{"compound": "tetragonal Ni5Pt2Fe2Mn", "space_group": "No. 99", "system": "gallium on the nickel site (GaNi) (site 5 of 5), dopant: Ga, 20%", "method": "PBEsol", "average DOS within approximately ±0.4 eV of the Fermi level [states/eV per atom]": 1.066, "spin polarization around the Fermi energy [%]": -34.13, "net magnetic moment of the simulation cell (spin only) [Bohr magnetons]": 10.68, "largest single-site spin moment (m_max) [Bohr magnetons]": 2.753}
{"compound": "kesterite-type CZGS", "system": "chromium on the germanium site (CrGe), 1/4 substitution", "method": "vdW-DF2", "computed largest gap near EF [eV]": 0.537, "computed occupied-unoccupied gap [eV]": 0.537, "experimental value": "undoped Cu2ZnGeS4 (I-4): band gap 2.11 eV (10 K, optical transmission)"}